First-principles data

fcc Co by DFT-LDA => C<sub>12</sub> 220.1 GPa, C<sub>44</sub> 182.3 GPa, largest local magnetic moment (spin contribution) 1.618 μ_B, ν (Hill average) 0.295, longitudinal acoustic velocity (polycrystalline average) 6.787 km/s, polycrystalline transverse sound velocity 3.662 km/s [expt.: C12 160 GPa (298 K), C44 92 GPa (298 K), Poisson's ratio 0.337 (β (fcc), 298 K); Co (P63/mmc): longitudinal speed of sound 5.73 km/s (298 K), transverse speed of sound 3000 m/s, or 3 km/s; Co (cubic close-packed (fcc), nanocrystalline, Fm-3m): ordered moment 1.8 μB (film, 21.6 nm, for Co, 300 K, SQUID magnetometry)]